{"formula": "orthorhombic Hg₄S₂SeTe", "sg": "Pmmm, no. 47", "xc": "DFT (LDA)", "remark": "doubtful", "density of states within about 0.2 eV of the Fermi level [states/eV per atom]": 0.432}
{"formula": "monoclinic Al₂GaInO₆", "sg": "Cm, no. 8", "case": "(001)-plane biaxial strain: +1%", "xc": "HSE06@PBE", "calculated band gap [eV]": 3.76}
{"formula": "orthorhombic Ag₃As (silver arsenide)", "sg": "Pmm2, no. 25", "case": "(001)-plane biaxial strain: +1%", "xc": "PET-MAD-S 1.6 (machine-learned potential)", "energy relative to the unstrained cell [meV/atom]": 1.249, "mean in-plane stress, positive in tension [GPa]": 1.099}
{"formula": "CuTlSe2", "sg": "I-42d", "case": "-1.5% biaxial strain in the (110) plane", "xc": "PET-OMAD-S (machine-learned potential)", "energy relative to the unstrained cell [meV/atom]": 3.119, "mean in-plane stress, positive in tension [GPa]": -1.348}
{"formula": "tetragonal K₂O₆SbTa", "sg": "P4/mmm, no. 123", "case": "+3% uniaxial deformation along [110]", "xc": "DFT-r2SCAN", "remark": "doubtful", "hole mass (harmonic mean over directions) [m_e]": 1.225}
{"formula": "tetragonal Si₂Sn", "sg": "I-4m2, no. 119", "xc": "GFN1-xTB (tight binding)", "lowest optical phonon at the zone centre (negative if imaginary) [cm⁻¹]": 36.77}
{"formula": "trigonal Mo₂NbS₈W", "sg": "P3m1, no. 156", "xc": "LDA (VWN)", "remark": "doubtful", "density of states within about 0.4 eV of the Fermi level [states/eV per atom]": 0.188}
{"formula": "rock salt scandium nitride", "case": "-1.2% uniaxial deformation along [110]", "xc": "DFT (LDA)", "density of states within about 0.2 eV of the Fermi level [states/eV per atom]": 0.037, "energy relative to the unstrained cell [meV/atom]": 2.189, "uniaxial stress, positive in tension [GPa]": -5.131}
{"formula": "tetragonal LaNiSi", "sg": "I4₁md, no. 109", "case": "(001)-plane biaxial strain: -1.5%", "xc": "WC", "density of states within about 0.2 eV of the Fermi level [states/eV per atom]": 0.759, "energy relative to the unstrained cell [meV/atom]": 4.580, "mean in-plane stress, positive in tension [GPa]": -2.518}
{"formula": "h-boron nitride", "sg": "P6₃/mmc, no. 194", "xc": "GW (G0W0 from PBE)", "calculated smallest direct gap [eV]": 4.937, "experiment": "BN (hexagonal (layered), P63/mmc): smallest direct gap 6.42 eV (film, 300 K, photocurrent excitation spectroscopy)"}
{"formula": "rhombohedral As₂FeGaO₆", "sg": "R3, no. 146", "case": "lattice fixed to that of Sb₂FeGaO₆", "xc": "PBE+U", "net moment [μB/atom]": 0.50}
{"formula": "tetragonal Ba₂NbO₆Ru", "sg": "P4/mmm, no. 123", "case": "at 1.5 GPa", "xc": "DFT-PBE", "density of states within about 0.2 eV of the Fermi level [states/eV per atom]": 0.338, "spin polarisation near the Fermi level [%]": 2.74, "largest spin moment on one atom [μB]": 0.089}
{"formula": "hexagonal BrSbW", "sg": "P-6m2, no. 187", "xc": "DFT-r2SCAN", "density of states within about 0.2 eV of the Fermi level [states/eV per atom]": 0.663}
{"formula": "InAlO3", "sg": "P63/mmc", "case": "at 1.5 GPa", "xc": "DFT-PBEsol", "lowest optical phonon at the zone centre (negative if imaginary) [cm⁻¹]": 91.48, "mean electronic relative permittivity": 3.935, "long-wavelength refractive index (mean over directions)": 1.984, "birefringence (extraordinary less ordinary index)": -0.051}
{"formula": "hcp Pt", "sg": "P63/mmc", "xc": "TPSS", "density of states within about 0.2 eV of the Fermi level [states/eV per atom]": 1.749, "mean Fermi velocity [10⁵ m/s]": 3.996}
{"formula": "orthorhombic ordered Zr₀.₂₅Ti₀.₇₅Si", "sg": "Pmc2₁, no. 26", "case": "ordered Pmc21 structure with 30% unlike-atom pairs", "xc": "SevenNet-l3i5 (machine-learned potential)", "energy relative to the P21/m order [meV/atom]": 4.251}
{"formula": "trigonal HfMoN₂", "sg": "P-3m1, no. 164", "xc": "PET-OMAD-S (machine-learned potential)", "volume [Å³/atom]": 10.7}
{"formula": "cubic AlCr₄CuS₈", "sg": "F-43m, no. 216", "case": "(111)-plane biaxial strain: +1%", "xc": "DFT-PBE", "lattice constant a [Å]": 10.00, "density [g/cm³]": 3.683, "mean distance to the nearest neighbour [Å]": 2.329, "shortest distance from S to its first shell of neighbours [Å]": 2.294, "longest distance from S to its first shell of neighbours [Å]": 2.467, "strain normal to the (111) plane [%]": -0.752, "experiment": "unstrained AlCr4CuS8 (cubic breathing pyrochlore (A-site ordered spinel), F-43m): a = 9.903 Å (25 K, powder XRD)"}
{"formula": "rhombohedral CaFe₂O₆Zr", "sg": "R3, no. 146", "xc": "DFT-PBE", "volume [Å³/atom]": 11.3}
{"formula": "hexagonal Ag₄C₂F₃N₃", "sg": "P-62m, no. 189", "xc": "PBE+D3(BJ)", "remark": "doubtful", "lattice constant c [Å]": 8.203}
{"formula": "cubic STO", "sg": "Pm-3m, no. 221", "xc": "WC", "bulk modulus [GPa]": 186, "experiment": "bulk modulus 172.03 GPa (perovskite, cubic, 298 K, isothermal, from single-crystal elastic constants, ultrasonic pulse)"}
{"formula": "tetragonal Ge₃Si₂Sn", "sg": "I-4m2, no. 119", "xc": "DFT-PBE", "remark": "doubtful: the gap is so narrow that the bands may be crossed or inverted", "calculated smallest direct gap [eV]": 0.132}
{"formula": "SrAl2ZrO6", "sg": "P4/mmm", "case": "at 4 GPa", "xc": "DFT-r2SCAN", "hole mass (harmonic mean over directions) [m_e]": 0.809}
{"formula": "orthorhombic Ag₅Cl₂PS₄", "sg": "Amm2, no. 38", "case": "(010)-plane biaxial strain: +0.8%", "xc": "DFT (LDA)", "mean electron mass [m_e]": 0.23}
{"formula": "trigonal ordered AlP₀.₅As₀.₅", "sg": "P3m1, no. 156", "case": "(0001)-plane biaxial strain: +2%", "xc": "GFN1-xTB (tight binding)", "volume [Å³/atom]": 22.1}
{"formula": "monoclinic HfO₆Zr₂", "sg": "C2, no. 5", "xc": "r²SCAN+rVV10", "calculated band gap [eV]": 4.91}
{"formula": "laffittite (AgAsHgS₃)", "case": "(010)-plane biaxial strain: +1.6%", "xc": "HSE06@PBE", "calculated smallest direct gap [eV]": 2.383, "experiment": "unstrained AgAsHgS3 (Cc): band gap 1.9 eV (powder)"}
{"formula": "1T-tantalum diselenide", "case": "(0001)-plane biaxial strain: -3%", "xc": "DFT (LDA)", "density of states within about 0.2 eV of the Fermi level [states/eV per atom]": 0.453, "mean Fermi velocity [10⁵ m/s]": 6.412, "energy relative to the unstrained cell [meV/atom]": 21.20, "mean in-plane stress, positive in tension [GPa]": -5.914}
{"formula": "MnSi", "sg": "P213", "case": "on the lattice of MnGe", "xc": "DFT (LDA)", "density of states within about 0.2 eV of the Fermi level [states/eV per atom]": 0.426, "spin polarisation near the Fermi level [%]": -37.90, "largest spin moment on one atom [μB]": 2.299, "experiment": "unstrained MnSi (cubic B20, P213): ordered moment 0.4 μB (for Mn, helimagnetic ordered state)"}
{"formula": "Ga2AlPSb2", "sg": "Imm2", "xc": "DFT (LDA)", "volume [Å³/atom]": 25.0}
{"formula": "SnSi7", "sg": "P-43m", "xc": "PET-OMat-S (machine-learned potential)", "volume [Å³/atom]": 22.0}
{"formula": "monoclinic C₅Nb₆", "sg": "C2/m, no. 12", "xc": "DFT-PBE", "energy of formation [eV/atom]": -0.69}